DFT results

compound & space group & case & method & remark & result & measured \\
\hline
InAlGa2O6 & R3, #146 & - & HSE & - & calculated E$_g$^dir 4.665 eV & - \\
Hf$_2$SSe$_3$ & - & two-dimensional crystal & GGA-PBEsol & - & ionization potential (IP) 5.59 eV & - \\
B2 VRu & - & biaxial ε$_∥$ = -1%, (001) plane & WC & - & calculated band gap E$_g$ 0.00 eV & unstrained VRu (CsCl type, Pm-3m): band gap = 0 eV (a metal, no gap) \\
Au4AgIn2Sn & Pmm2 & -1.5% uniaxial strain along [100] & GGA-PBEsol & - & cell volume per atom 19.8 Å³/atom & - \\
Na3NbO8 & I-42m & - & GGA-PBEsol & - & harmonic average of the effective mass of holes over crystal directions 5.190 m0 & - \\
HfZr3Se8 & C222 & - & LDA & - & cell volume per atom 24.6 Å³/atom & - \\
WMo$_3$S$_8$ & Imm2 & under uniaxial strain of -1% in the [001] direction & LDA & - & calculated E$_g$^dir 1.581 eV & - \\
Mg$_2$C$_2$O$_3$Se$_3$ & C2 & - & r²SCAN & doubtful & harmonic average of the effective mass of holes over crystal directions 1.175 m0 & - \\
Ga$_6$PAs$_2$Sb$_3$ & P3m1 & fixed In$_6$PAs$_2$Sb$_3$ cell & r²SCAN & without LO-TO splitting & highest optical phonon frequency at Γ 281 cm⁻¹ & - \\
bcc molybdenum & - & - & GGA-PBEsol & - & bulk modulus K 280 GPa & bulk modulus = 261 GPa (fiber) \\
B$_8$N$_7$P & Pm & +1.6% [010] uniaxial strain, lateral dimensions fixed & GFN1-xTB (tight binding) & - & calculated E$_g$^dir 4.419 eV & - \\
GeSn$_5$O$_6$ & Cm & fixed CdSn$_5$O$_6$ cell & GGA-PBE & - & calculated E$_g$^dir 1.438 eV & - \\
SnSi$_{11}$ & Cm & fixed GeSi$_{11}$ cell & GGA-PBE & - & average nearest-neighbor distance 2.347 Å; average Sn-site bond length (4 nearest neighbors) 2.530 Å & - \\
In$_2$SeS & P-6m2 & biaxial ε$_∥$ = +1.6%, (0001) plane & HSE06@PBE & - & calculated E$_g$^dir 0.896 eV & - \\
HfTi$_3$Si$_4$ & Pmmm & under 5 GPa & LDA & - & average DOS within approximately ±0.2 eV of the Fermi level 0.477 states/eV per atom & - \\
Pb$_2$HfTiO$_6$ & I4/m & (001) in-plane biaxial strain of -2.25%, no out-of-plane cell relaxation & GGA-PBE & - & average nearest-neighbor distance 2.101 Å; shortest Ti nearest-neighbour distance 1.946 Å; longest Ti bond length in the first coordination shell 1.994 Å & - \\
GaSbI & P-3m1 & - & LDA & - & average DOS within approximately ±0.2 eV of the Fermi level 0.402 states/eV per atom & - \\
Ga$_4$Te$_2$SeS & P3m1 & (0001) in-plane biaxial strain of +2.4%, no out-of-plane cell relaxation & PET-MAD-S 1.6+D3(BJ) (machine-learned potential) & without LO-TO splitting & highest optical phonon frequency at Γ 298 cm⁻¹ & - \\
SnGeSi14 & P-42m & - & HSE06@PBE & - & calculated E$_g$^dir 0.862 eV & - \\
InGaMgO$_4$ & R3m & - & MACE-MPA-0 (machine-learned potential) & - & cell volume per atom 12.1 Å³/atom & - \\
Zr7As4O8 & P-1 & - & r²SCAN & - & electron effective mass m* 1.12 m0 & - \\
W$_3$MoS$_5$Se$_3$ & Pm & - & rev-vdW-DF2 & - & harmonic average of the effective mass of holes over crystal directions 0.819 m0 & - \\
Ag5PS4I2 & Amm2 & +2% biaxial strain in the (001) plane & HSE06@PBE & - & calculated band gap E$_g$ 1.92 eV & - \\
Cd$_2$HgTe$_3$ & I-4m2 & - & PET-OMat-S (machine-learned potential) & - & bulk modulus K 33 GPa & - \\
Zr$_5$Si$_3$ & P6$_3$/mcm & fixed Ta$_5$Si$_3$ cell & GGA-PBE & - & average DOS within approximately ±0.4 eV of the Fermi level 0.456 states/eV per atom & - \\
Tl$_2$LiFeF$_6$ & P-3m1 & - & SevenNet-0 (machine-learned potential) & - & G$_{VRH}$ 5.25 GPa; aggregate Young's modulus Y (VRH) 14.78 GPa; elastic constant C$_{11}$ 39.26 GPa; elastic constant C$_{12}$ 23.85 GPa; elastic constant C$_{13}$ 11.08 GPa; elastic constant C$_{33}$ 70.83 GPa & - \\
θ-tantalum nitride & - & - & GGA-PBEsol & without LO-TO splitting & highest optical phonon frequency at Γ 555 cm⁻¹ & - \\
hexagonal antiperovskite NaBa$_3$N & - & biaxial ε$_∥$ = -2%, (10-10) plane & GGA-PBEsol & - & cell volume per atom 40.5 Å³/atom & - \\
nordenskiöldine (CaB$_2$SnO$_6$) & - & biaxial ε$_∥$ = -0.5%, (10-10) plane & GGA-PBE & - & unit cell dimension c 16.27 Å; mass per unit volume 4.046 g/cm3; average nearest-neighbor distance 1.556 Å; shortest Sn nearest-neighbour distance 2.085 Å; longest Sn bond length in the first coordination shell 2.092 Å; strain perpendicular to the (10-10) plane 0.328 % & unstrained CaB2SnO6 (nordenskioldine, dolomite type, R-3): a = 4.857, c = 16.066 Å; unstrained CaB2SnO6 (nordenskiöldine, R-3): density = 4.2 g/cm³ \\
In4GaN2As3 & R3m & - & GGA-PBEsol & - & mass per unit volume 5.947 g/cm3; average nearest-neighbor distance 2.353 Å; a 3.911 Å; unit cell dimension c 49.43 Å; average N-site bond length (4 nearest neighbors) 2.273 Å & - \\
AlH3 & Pnnm & +2% uniaxial strain along [100] & vdW-DF & - & calculated E$_g$^dir 3.546 eV & unstrained AlH3 (R-3c): optical gap = 3.72 eV (powder, UV-vis diffuse reflectance absorption edge) \\
KSc$_2$AgO$_4$ & C2/m & under uniaxial strain of +3% in the [100] direction & GGA-PBEsol & - & calculated E$_g$^dir 2.848 eV & - \\